crystal	space group	case	method	remark	result	measured
WCuO3F2	P21/m	-	r²SCAN	-	lattice parameter along the a axis 3.690 Å; unit-cell parameter b 9.608 Å; c-axis lattice parameter 5.218 Å	a = 5.223, b = 9.599, c = 3.67 Å (cell quoted from ICSD 60759, on the paper's own axes)
ZnAg2Ca3	Cmmm	-	r²SCAN	-	lattice parameter along the a axis 5.178 Å; unit-cell parameter b 15.56 Å; c-axis lattice parameter 3.695 Å	-
MnFe5Co6	C2/m	Pt substituting for Co (next to 6 Fe and 2 Mn), 1 in 12	HSE06	doubtful: it includes the strain energy of another functional's geometry	substitutional energy -0.69 eV	-
Pd6HfSc	P4/mmm	point defect Au_Pd (next to 4 Hf and 8 Pd), substitution level 1/24	HSE06	doubtful: the average over energy may be far from the value at the Fermi level itself, and can even change the other way	density of states N(E) averaged over approximately EF ± 0.4 eV 0.135 states/eV per atom	-
CoSeBr	Pmmn	-	rVV10	-	density of states N(E) averaged over approximately EF ± 0.2 eV 0.365 states/eV per atom; G_Hill 23.95 GPa; Young's modulus E in the Hill approximation 59.16 GPa; maximum site-projected spin moment 0.118 μ_B; Voigt-Reuss-Hill Poisson ratio ν_VRH 0.235	-
Ti3MoSi4	Cmc21	-	PBEsol	-	lowest Γ-point phonon frequency excluding acoustic modes (imaginary reported as negative) 86.59 cm-1	-
Bi4Pt2Rh	C2/m	neutral point defect Rh_Bi (5-fold site), calculated in a cell of 28 atoms	r²SCAN	-	density of states N(E) averaged over approximately EF ± 0.4 eV 0.571 states/eV per atom	-
CoMnCaBaO5	I4/mmm	-	PET-OMat-S (machine-learned potential)	-	bulk elastic modulus 110 GPa	-